MgZn3O4 in C2/m, Ni substituting for Zn (site 2 of 2), 16.7% Ni / PBEsol / calculated energy of the lowest unoccupied state relative to the highest occupied state: 0.000 eV
TlCl2Br in Cm, sheet, 2 layers / HSE06+D3 (remark: doubtful) / electron affinity χ: 5.1 eV
TaVRuAl in F-43m, neutral vacancy on the Ta sublattice (v<sub>Ta</sub>), supercell size: 32 atoms, reference: pure elements / MACE-MPA-0+D3(BJ) (machine-learned potential) / formation enthalpy: 2.0 eV
Ba<sub>2</sub>LaHfO<sub>6</sub> in C2/m, Sc substituting for Hf (ScHf), 1 of 4 replaced / r²SCAN / energy of substitution: 3.3 eV
NbW<sub>4</sub>Mo(11-20) surface in P3m1, 6.7 Å thick / r²SCAN / workfunction: 4.8 eV
HgZnSe<sub>2</sub> in P-4m2, Br substituting for Se (BrSe), 1 of 16 replaced / N12 (remark: doubtful: it includes the strain energy of another functional's geometry) / energy of substitution: 0.4 eV
Cd<sub>5</sub>S<sub>3</sub>Se<sub>2</sub> in C2, Ag substituting for Cd (AgCd) (site 1 of 3), 1 of 15 replaced / r2SCAN+D3(BJ) / energy of substitution: 2.3 eV
Cs<sub>3</sub>KCl<sub>4</sub> in Cmmm, neutral Cs-on-K antisite defect (CsK), supercell size: 32 atoms, reference: pure elements / HSE06 (remark: doubtful: it includes the strain energy of another functional's geometry) / formation enthalpy: -0.1 eV
Ni<sub>3</sub>Cu<sub>2</sub>Ga(10-10) surface in P-3m1, 10.3 Å thick / HSE06 / density of states N(E) averaged over approximately E<sub>F</sub> ± 0.2 eV: 0.248 states/eV per atom
SrCuBi in R3m, (11-20) surface, 9.1 Å film / r2SCAN+SOC / electron affinity χ: 3.1 eV
K2Na2HgAs2 in R-3m, (11-20) surface, 8.0 Å film / HISS / ionization potential: 3.4 eV
Sr<sub>2</sub>CdTeO<sub>6</sub> in C2/m / HSEsol / calculated VBM–CBM gap: 3.4 eV; vs expt.: Sr2CdTeO6 (P21/c): band gap 3.8 eV (powder, diffuse reflectance)
Na<sub>2</sub>SrPbCl<sub>6</sub> in R3, neutral H interstitial (H<sub>i</sub>), 40-atom host supercell / WC / total magnetization of the cell: 1 μB / maximum local spin moment: 0.220 μB
AgCuCdSiSe<sub>4</sub> in I-4, Zn substituting for Cd (ZnCd), 1 of 4 replaced / r²SCAN / calculated largest energy gap near the Fermi level: 0.652 eV / calculated energy of the lowest unoccupied state relative to the highest occupied state: 0.652 eV
Rh<sub>4</sub>Pt(100) surface in I4/m, 9.0 Å thick / HSE06 / calculated VBM–CBM gap: 0.0 eV
LaFe<sub>2</sub>AsN in Cmcm / PBEsol / E<sub>f</sub>: -0.8 eV per atom
V5P3 in P63/mcm, Sb substituting for P, 1 in 12 / PBEsol / density of states N(E) averaged over approximately E<sub>F</sub> ± 0.4 eV: 0.903 states/eV per atom
Ba<sub>3</sub>Ga<sub>2</sub>(110) surface in C2/c, 18.4 Å thick / r2SCAN+SOC / density of states N(E) averaged over approximately E<sub>F</sub> ± 0.2 eV: 0.705 states/eV per atom
RhPdZnAl in P4mm / PBEsol / calculated VBM–CBM gap: 0.0 eV
HgF2 in Fm-3m, (110) surface, 15.7 Å film / HSE06 / surface energy: 0.4 J/m2
K<sub>2</sub>LiGaF<sub>6</sub> in Fm-3m, Ge substituting for Ga (GeGa), 1 of 4 replaced / TASK / total magnetization of the cell: 0.998 μB / maximum local spin moment: 0.509 μB
TaMn<sub>2</sub>Ga in P4/mmm, Sn substituting for Ga (SnGa), 1 of 8 replaced / r²SCAN (remark: doubtful: the cells may be in different spin or electronic states, so their differences needn't come from the stated change) / energy of substitution: 0.3 eV
CaAg<sub>2</sub>Zn<sub>2</sub>(100) surface in I4/mmm, 4.1 Å thick / r²SCAN / avg. NN distance r<sub>NN</sub>: 2.701 Å / film thickness (nucleus to nucleus): 3.285 Å / shortest interatomic distance: 2.576 Å
PtNiAl<sub>3</sub>(11-20) surface in P3m1, 6.2 Å thick / PET-OMat-S (machine-learned potential) / surface energy: 1.4 J/m2